Simulation summary

Crystal  Symmetry  Case  experiment  Method  Remark  Vacuum work function [eV]
GeSb2Te4 (GST124)  -  neutral Sb-on-Te antisite (Sb(Te)) (next to 3 Ge and 3 Sb) in a sheet, cell size N_atoms = 28  -  GGA-PBE  doubtful  5.1
Al5Ni(100)  C2/m, no. 12  film thickness 6.7 Å  -  DFT-LDA  -  4.2
PtMo  -  (001)-oriented film, ~10 Å slab cut parallel to {10-10} of the hexagonal parent structure, with Ir occupying the outermost Pt sites  -  optB86b-vdW  -  5.3
BiInAg(010)  Imm2, no. 44  film thickness 6.3 Å  -  r²SCAN  -  4.0
SnCuNi2(100)  Ama2, no. 40  film thickness 8.5 Å  -  GGA-PBEsol  -  4.8
NbCrSe2S2  -  two-dimensional (2D) nanosheet  -  GGA-PBEsol  -  5.3
FePtSi4  R-3m  (11-20) surface, 3.8 Å film  -  DFT-LDA  doubtful  4.9
CuBa(10-10)  P63/mmc, no. 194  film thickness 7.7 Å  CuBa (P63/mmc): work function = 2.5 eV  PBE+D3(BJ)  -  2.6
NiCoMn2(110)  P4/mmm, no. 123  film thickness 6.1 Å  -  GGA-PBEsol  -  4.7
Pd (palladium)  Fm-3m, no. 225  (111) surface, film thickness 11.2 Å  work function = 5.68 eV (single crystal, (111) face, photoelectron threshold yield in ultrahigh vacuum)  GGA-PBEsol  -  5.4
ZrN (zirconium nitride)  P63/mmc, no. 194  (10-10) surface, film thickness 8.2 Å  ZrN (Fm-3m): work function = 3.9 eV  GGA-PBE  -  3.9
WNbSi4(100)  C2/m, no. 12  film thickness 4.0 Å  -  GGA-PBE  -  4.4
CoPdOSe(11-20)  R3m, no. 160  film thickness 9.5 Å  -  GGA-PBE  -  5.0
Sn2AuLi(10-10)  P-3m1, no. 164  film thickness 15.0 Å  -  r²SCAN  doubtful  3.9
Nb2AsP(010)  Pc, no. 7  film thickness 4.8 Å  -  GGA-PBEsol  -  4.7
awaruite (FeNi3)  -  (111) surface, film thickness 6.1 Å  -  GGA-PBEsol  -  5.0